First-principles data

With r2SCAN, we obtain for B₂Na₂O₁₀TeY₂ [P2₁/c] (remark: without LO-TO splitting) a highest zone-center phonon of 1377 cm⁻¹.
Calculations on CdSb-type zinc monoantimonide (absolute temperature 300 K) with r2SCAN yield a median free path (heat carriers) of 110 nm, a median speed (heat carriers) of 2.0 km/s and a median lifetime (heat carriers) of 39 ps.
With r2SCAN + spin-orbit coupling, we obtain for mobile holes (h⁺) in MgNa₂O₈P₂Sr [C2/c] (remark: The holes are so heavy that they may hop rather than move in bands, which the calculation assumes) a Seebeck coefficient at 300 K (doping 1e+18 per cm³) of 755 μV/K, a Seebeck coefficient at 300 K (doping 1e+19 per cm³) of 556 μV/K, a Seebeck coefficient at 300 K (doping 1e+20 per cm³) of 358 μV/K and a Seebeck coefficient at 300 K (doping 1e+21 per cm³) of 168 μV/K.
With r2SCAN, we obtain for Ge₂O₅Sr [P1̄] (absolute temperature 600 K) a lattice thermal conductivity within one 100 nm grain (a) of 2.2 W/(m K), a lattice thermal conductivity within one 100 nm grain (b) of 2.4 W/(m K) and a lattice thermal conductivity within one 100 nm grain (c) of 2.5 W/(m K).
Calculations on La2Ti4O11 [C2/c] with r2SCAN yield an isochoric specific heat at 298 K of 0.498 J/(g K).
Calculations on mobile electrons in ClInO₃Te [P2₁/c] with HSE06 + spin-orbit coupling yield a Seebeck coefficient at 600 K (doping 1e+18 per cm³) of -648 μV/K, a Seebeck coefficient at 600 K (doping 1e+19 per cm³) of -451 μV/K, a Seebeck coefficient at 600 K (doping 1e+20 per cm³) of -264 μV/K and a Seebeck coefficient at 600 K (doping 1e+21 per cm³) of -119 μV/K.
With r2SCAN+U and HSE06, we obtain for CaNi₂O₄ [C2/c] a highest polar longitudinal frequency of 709 cm-1.
With r2SCAN, we obtain for BCuS₂ [P2₁] (absolute temperature 300 K) a median free path (heat carriers) of 27 nm, a median speed (heat carriers) of 2.9 km/s and a median lifetime (heat carriers) of 7.8 ps.
Calculations on TiAt2 [P-3m1] with r2SCAN+rVV10 yield a vibrational free energy (50 K) of 16 meV/atom, a vibrational free energy (100 K) of 6 meV/atom, a vibrational free energy (200 K) of -27 meV/atom, a vibrational free energy (298 K) of -73 meV/atom, a vibrational free energy (600 K) of -257 meV/atom and a vibrational free energy (1000 K) of -560 meV/atom.
With r2SCAN, we obtain for Al₂S₁₄SiY₆ [P3] a refractive indices for light polarised (across c) of 2.527 and a refractive indices for light polarised (along c) of 2.501.
With r2SCAN, we obtain for Ba3ZrIr2O9 [P63/mmc] (at 600 K) a lattice thermal conductivity within one 100 nm grain (a) of 2.0 W/(m K), a lattice thermal conductivity within one 100 nm grain (b) of 2.0 W/(m K) and a lattice thermal conductivity within one 100 nm grain (c) of 2.2 W/(m K).
Calculations on mobile holes (h⁺) in rubidium tetraiodozincate [P2₁/m] with r2SCAN + spin-orbit coupling yield a highest power factor over relaxation time (300 K) of 6.6 ×10¹⁰ W/(m K² s), a highest power factor over relaxation time (600 K) of 16 ×10¹⁰ W/(m K² s) and a highest power factor over relaxation time (900 K) of 20 ×10¹⁰ W/(m K² s).
Calculations on F₆Sn₂Sr [C2/c] with r2SCAN yield a volume of 16.7 Å³ per atom.
With r2SCAN, we obtain for Co₆Ge₆Zr [P6/mmm] (remark: has imaginary modes) a most imaginary phonon frequency of -63 cm-1 and a highest phonon frequency of 361 cm-1.
With r2SCAN + spin-orbit coupling, we obtain for mobile holes (h⁺) in bismuth octaborate [P1̄] a Seebeck coefficient at 600 K (doping 1e+18 per cm³) of 625 μV/K, a Seebeck coefficient at 600 K (doping 1e+19 per cm³) of 427 μV/K, a Seebeck coefficient at 600 K (doping 1e+20 per cm³) of 231 μV/K and a Seebeck coefficient at 600 K (doping 1e+21 per cm³) of 76 μV/K.
Calculations on calcium zirconium oxide [R3c] with r2SCAN (remark: signs depend on the cell's orientation) yield an ions' part of the Pockels coefficient (r33) of 8.07 pm/V, an ions' part of the Pockels coefficient (r51) of 1.41 pm/V, an ions' part of the Pockels coefficient (r13) of 1.33 pm/V and an ions' part of the Pockels coefficient (r22) of -0.72 pm/V.
With r2SCAN, we obtain for Al₃B₄InO₁₂ [R32] (absolute temperature 600 K) a lattice thermal conductivity within one 100 nm grain (a) of 4.4 W/(m K), a lattice thermal conductivity within one 100 nm grain (b) of 4.4 W/(m K) and a lattice thermal conductivity within one 100 nm grain (c) of 4.6 W/(m K).
Calculations on Zn2VIO7 [Pc] with r2SCAN yield a volume of 13.0 Å³ per atom. Experimentally, Zn2VIO7 (Pc) has a volume of 12.99 Å³/atom (293 K, diffraction).
Calculations on Hf₂IrV₃ [R3̄m] with r2SCAN yield a phonon-limited resistivity at 300 K of 18.0 μΩ cm.
With HSE06, we obtain for SrAs2O4 [C2] an electronic permittivity of 3.07, a refractive index of 1.75, a birefringence of 0.132, a reflectance below the gap of 0.075 and an electronic polarisability of 12.0 Å³ per formula unit.
Calculations on Na₆P₄W [P6₃mc] with HSE06 + spin-orbit coupling yield a undoped carriers of each sign (900 K) of 1.3e+16 per cm³.
With r2SCAN+rVV10, we obtain for spinel CdLu₂Se₄ a mean phonon frequency (Lu) of 100 cm-1, a mean phonon frequency (Cd) of 101 cm-1 and a mean phonon frequency (Se) of 146 cm-1.
Calculations on Cr₂F₆In [C2] with r2SCAN+U yield a mean phonon frequency (In) of 57 cm-1, a mean phonon frequency (Cr) of 276 cm-1 and a mean phonon frequency (F) of 283 cm-1.
With r2SCAN, we obtain for the O 1s core level of TaSbO4 [Pnna] (reference: IrO2, in space group 136) a binding energy from the valence band top of 528.54 eV, a binding energy shift of -1.46 eV, an initial state part of the shift of -2.75 eV and a screening part of the shift of 1.30 eV.